At the MACE-MPA-0 (machine-learned potential) level, LaB4C4 (space group P-6m2) (remark: doubtful: the cell and its end members may not have kept one structure) shows an energy relative to the composition-weighted average of LaC8 and LaB8 in their P6/mmm forms of -336.8 meV/atom.

At the rMS-RPBEl level, Sr replacing Ba (Sr_Ba) in Ba2Zn3In4Sn (space group P-4m2) (dopant: Sr, 10%) shows a density of states N(E) averaged over approximately EF ± 0.4 eV of 0.388 states/eV per atom.

At the PBEsol level, TiGeO4 (space group C2/m) shows a formation energy from the elements of -2.40 eV per atom.

According to r2SCAN+D3(BJ), the (100) Zn3SSeTe surface (space group Imm2) (film 8.1 angstroms in thickness) has an ionization potential of 5.54 eV.

At the PBEsol level, ErMnO3 (space group Pnma) shows a mean atomic volume of 10.6 Å^3/atom. In experiments on ErMnO3 (P63cm), the volume is 12.32 Å³/atom (293 K, diffraction).

At the HSE06 level, LaAg2Sn (space group P63/mmc) shows a density of states N(E) averaged over approximately EF ± 0.4 eV of 0.526 states/eV per atom.

At the PET-OMat-S (machine-learned potential) level, Cu2CdGeSeTe3 (space group Cm) shows a bulk modulus B0 of 48 GPa.

According to HSE06, LaYO3 (space group R-3) has an a of 5.966 Å, a unit-cell parameter c of 15.54 Å, a crystallographic density Dx of 5.737 g cm⁻³, an average nearest-neighbor distance of 2.276 Å and a mean Y–neighbor distance (6 nearest neighbors) of 2.293 Å.

According to r2SCAN, the (110) surface of HfZr2Zn3 (space group P4/mmm) (4.6 Å film) (remark: doubtful: the cell's symmetry or starting geometry may have kept it from a lower structure) has a density of states N(E) averaged over approximately EF ± 0.2 eV of 1.363 states/eV per atom.

According to r2SCAN, Si replacing N (Si_N) (site 2 of 6) in In2GaAl3N6 (space group Pm) (dopant: Si, 4.17%) has an a of 4.649 Å, a unit cell dimension b of 3.234 Å, a unit-cell parameter c of 9.967 Å, an average distance from the dopant site to its 4 nearest neighbors of 2.357 Å and a relative change in volume per atom of 2.968 %.

At the PBEsol level, ordered In0.875Al0.125P0.125Sb0.875 (space group Pm) shows a formation energy from the elements of 0.01 eV per atom.

According to rev-vdW-DF2, a neutral Co self-interstitial (Co_i) in Co9Se8 (space group I4/mmm) (34-site supercell) has a density of states N(E) averaged over approximately EF ± 0.4 eV of 0.604 states/eV per atom, an electron spin polarization in an energy window around EF of -7.77 %, a net spin magnetisation per cell of 0.942 μ_B and a maximum site-projected spin moment of 0.797 μ_B.

At the r2SCAN level, Hf replacing Nb (Hf_Nb) in ordered Ta0.5Nb0.5 (space group Fd-3m) (site fraction 1/16) shows a substitutional energy of 0.31 eV.

According to r2SCAN, Cu replacing Zn (Cu_Zn) in B2 ZrZn (site fraction 1/16) has a substitutional energy of 0.49 eV.

At the SCAN+rVV10 level, Ga replacing Hg (Ga_Hg) (site 3 of 3) in Cd3Hg3S5Te (space group P3m1) (site fraction 1/9) (remark: doubtful) shows a net spin magnetisation per cell of 0.333 μ_B and a maximum site-projected spin moment of 0.033 μ_B.

At the PBEsol level, the (100) ordered InP0.8As0.2 surface (space group I-4) (film 9.3 angstroms in thickness) shows an electron affinity (EA) of 3.78 eV.

According to HSEsol, Yb2CoNi3Si4 (space group C222) (remark: doubtful: it includes the strain energy of another functional's geometry) has an energy relative to the composition-weighted average of YbNi2Si2 and YbCo2Si2 in their I4/mmm forms of -33.27 meV/atom.

At the HSE06 level, a neutral Co vacancy (V_Co) (6-fold site) in HfCoAl (space group P31m) (vs. pure elements, 27 atoms/cell) (remark: doubtful: it includes the strain energy of another functional's geometry) shows an E_form of 0.16 eV.

According to r2SCAN, N replacing S (N_S) in LaAuS2 (space group Pnnm) (site fraction 1/16) (remark: doubtful) has a substitutional energy of 3.32 eV.

At the r2SCAN level, Zr substituting for Sb in famatinite Cu3SbS4 (space group I-42m) (1 in 4) shows a substitutional energy of -4.00 eV.

According to vdW-DF-C09, Hf5SnSb2 (space group I4/mcm) has a density of states N(E) averaged over approximately EF ± 0.4 eV of 0.716 states/eV per atom.

According to r2SCAN, MgCuP (space group F-43m) has a mean atomic volume of 16.2 Å^3/atom.

According to r2SCAN, the (100) Ca2Au2Zn surface (space group P4/mbm) (film 7.3 angstroms in thickness) (remark: doubtful) has a density of states N(E) averaged over approximately EF ± 0.2 eV of 0.619 states/eV per atom.

According to PET-OMat-S+D3(BJ) (machine-learned potential), a neutral S-on-Te antisite defect (S_Te) in ordered Hf0.5Zr0.5S1.5Te0.5 (space group P2/m) (vs. pure elements, 24 atoms/cell) has an E_form of -1.38 eV.

According to DD-RSH-CAM, a neutral S vacancy (V_S) (site 2 of 2) in ZrSSe (space group Pmn21) (24-site supercell) (remark: doubtful: the moment doesn't fit the electron count, so bands are partly filled on this k-mesh) has a calculated widest band gap in the vicinity of the Fermi level of 0.427 eV, a calculated energy separation between the highest filled and lowest empty states of 0.000 eV, a net spin magnetisation per cell of 1.5 μ_B and a maximum site-projected spin moment of 0.174 μ_B. As measured, ZrSSe (P-3m1) has a band gap of 1.46 eV (single crystal, n-type, approximate).

According to PET-OMat-S (machine-learned potential), Ir6NiGa5 (space group Immm) has a mean atomic volume of 14.0 Å^3/atom.

At the HSE06+D3 level, an ultrathin sheet of LaH2Cl (space group R-3m) (3L) (remark: doubtful: the cell may not be fully relaxed) shows an energy of cleavage of 0.19 J/m2.

According to HSEsol, the (010) LiAlSe2 surface (space group Pna21) (film 4.1 angstroms in thickness) has a calculated bandgap of 3.72 eV. In the lab, bulk LiAlSe2 (Pna21) shows a band gap of 3.6 eV (powder, optical band gap).

At the r2SCAN+SOC level, the (101) Nb2MoGa2 surface (space group P4/mbm) (film 10.9 angstroms in thickness) (remark: doubtful: it includes the strain energy of another functional's geometry) shows an E_surf of 2.46 J/m2.

At the HSE06 level, Cd3In2O6 (space group R3m) shows a calculated widest band gap in the vicinity of the Fermi level of 1.411 eV and a calculated energy separation between the highest filled and lowest empty states of 1.411 eV.

At the r2SCAN+rVV10 level, Br replacing I (Br_I) in AuI (space group Fddd) (site fraction 1/16) shows a substitutional energy of -0.09 eV.

According to LDA, Co2PtSi2 (space group P4/mbm) has a density of states N(E) averaged over approximately EF ± 0.2 eV of 0.591 states/eV per atom.